Simulation summary

crystal & symmetry & system & functional & remark & mean atomic volume [Å³ per atom] & experiment \\
\hline
orthorhombic In4TlIBr4 & Imm2 & - & HSE06 & - & 39.0 & - \\
scheelite-type VLuO4 & I41/a & - & PBEsol & - & 11.2 & VLuO4 (I41/amd): volume = 12.80 Å³/atom (298 K, diffraction) \\
Ca3PBr3 & Pm-3m & - & LDA & - & 26.5 & - \\
Cd3Zn2S4Se & R3m & -1.5% uniaxial strain along [11-20] & LDA & - & 22.5 & - \\
monoclinic ZrSrSi2O7 & C2 & +2% biaxial strain in the (001) plane & r2SCAN & - & 13.2 & unstrained ZrSrSi2O7 (P21/c): volume = 13.28 Å³/atom (295 K, diffraction) \\
tetragonal SnNa2MgTe4 & I-4 & - & HISS+SOC & doubtful: it relaxed to a cell whose proportions differ from the given one's by over 8% & 37.6 & - \\
tetragonal ZrO2 & - & - & LDA & - & 10.8 & volume = 11.16 Å³/atom (diffraction) \\
orthorhombic CuRuW2 & Cmmm & - & HSE06 & - & 14.2 & - \\
B1 SrO & - & - & PET-OMat-S (machine-learned potential) & - & 17.6 & volume = 17.18 Å³/atom (diffraction) \\
cubic Zn3MgO4 & P-43m & at 2 GPa & AM05 & - & 11.8 & - \\
zinc-blende BeTe & - & - & PBEsol & - & 22.0 & - \\
hexagonal GaAl & P-6m2 & - & WC & - & 17.2 & - \\
tetragonal AuNi2Y3 & P4/mmm & - & PBEsol & - & 19.8 & - \\
Mg2CdO3 & P-3m1 & at 4 GPa & HSE06 & - & 10.3 & - \\
Li5CuO2Te & P4/mmm & - & PET-MAD-S 1.6 (machine-learned potential) & - & 14.4 & - \\
Sn3Be3Se4Te2 & P3m1 & - & r2SCAN & - & 28.9 & - \\